Compound  Space group  Case  Functional  Remark  Result  experiment
Li3NbS4  P-43m  Ag substituting for Li, 1 in 12  DFT-HSE06  -  theoretical max. energy gap near E_F 3.512 eV; theoretical energy separation between the highest filled and lowest empty states 3.512 eV  -
antifluorite K2PtCl6  Fm-3m  Cs substituting for K, 1 in 8  HSE06@PBE  -  theoretical max. energy gap near E_F 3.221 eV; theoretical energy separation between the highest filled and lowest empty states 3.221 eV  -
In3GaAl2As6  P3m1  neutral Al vacancy (site 2 of 2), 36-atom cell  DFT-r2SCAN  -  theoretical max. energy gap near E_F 0.405 eV; theoretical energy separation between the highest filled and lowest empty states 0.000 eV  -
ScGe2SbTe5  P3m1, #156  neutral Sc_Sb, supercell of 36 atoms  rev-vdW-DF2  -  theoretical max. energy gap near E_F 0.631 eV; theoretical energy separation between the highest filled and lowest empty states 0.631 eV  -
cubic BaZrO3  Pm-3m  Li substituting for Ba, 1 in 7  DFT (LDA)  -  theoretical max. energy gap near E_F 3.331 eV; theoretical energy separation between the highest filled and lowest empty states 0.000 eV  undoped BaZrO3 (perovskite, Pm-3m): band gap 5.0 eV (powder, optical spectroscopy)
AsSbSTe2  -  neutral Sb_Te (3-fold site) in a sheet, +1.6% in-plane biaxial strain, 35-atom supercell  DFT (LDA)  -  theoretical max. energy gap near E_F 0.791 eV; theoretical energy separation between the highest filled and lowest empty states 0.000 eV  -
β-BeO  -  -  PBE+D3  -  theoretical max. energy gap near E_F 7.286 eV; theoretical energy separation between the highest filled and lowest empty states 7.286 eV  BeO (adamantine): band gap 10.5 eV (300 K)
SnGe3S4  Pm  neutral S vacancy (site 1 of 4), 32-atom cell  rev-vdW-DF2  -  theoretical max. energy gap near E_F 0.792 eV; theoretical energy separation between the highest filled and lowest empty states 0.792 eV  Ge0.75Sn0.25S (Pnma): band gap 1.4 eV (nanostructure, diffuse reflectance)
SnSiO4  P2  N substituting for O (site 5 of 6), 8.33% N  PBE0  doubtful  theoretical max. energy gap near E_F 3.194 eV  -
Mo2S3Te  Imm2, #44  Re_Mo (next to 2 S and 4 Te), site fraction 1/8  PBE+D3(BJ)  -  theoretical max. energy gap near E_F 0.547 eV; theoretical energy separation between the highest filled and lowest empty states 0.000 eV  -
half-Heusler PtYSb  -  neutral Sb_Y, supercell of 24 atoms  DFT-PBE  -  theoretical max. energy gap near E_F 0.320 eV; theoretical energy separation between the highest filled and lowest empty states 0.320 eV  undoped PtYSb (F-43m): band gap 0.16 eV (high-temperature resistivity)
GeSi2N4  P21/m  neutral H interstitial, 28-atom cell  SCAN  -  theoretical max. energy gap near E_F 2.776 eV; theoretical energy separation between the highest filled and lowest empty states 0.000 eV  -